| Crystal | Symmetry | observed | Theory | Average volume per atom [Å3/atom] |
|---|---|---|---|---|
| FeCo3Se4S4 | R3 | - | r2SCAN meta-GGA | 15.3 |
| Ru4FeSi3 | Im-3m | - | r2SCAN+rVV10 | 12.4 |
| MnCo3O6 | R3 | - | DFT (PBE) | 8.9 |
| Ca5CdPb3 | P63/mcm | - | r2SCAN meta-GGA | 30.2 |
| PbAu3Rb3Te | R3m | - | r2SCAN+rVV10 | 32.6 |
| KAuS | Cmcm | volume = 26.89 Å³/atom (diffraction) | r2SCAN+rVV10 | 26.3 |
| Ga2PdCa | Cmcm | - | r2SCAN meta-GGA | 18.9 |
| BiTmBa2O6 | C2/m | - | DFT (PBE) | 16.0 |
| ZrCl | P-3m1 | ZrCl (R-3m): volume = 22.37 Å³/atom (diffraction) | DFT-LDA | 20.9 |
| Be17Mn2 | R-3m | - | DFT (PBE) | 8.3 |
| In4CaSrP4 | P-3m1 | - | HSEsol | 24.8 |
| RuLuO4 | Cm | - | r2SCAN meta-GGA | 11.8 |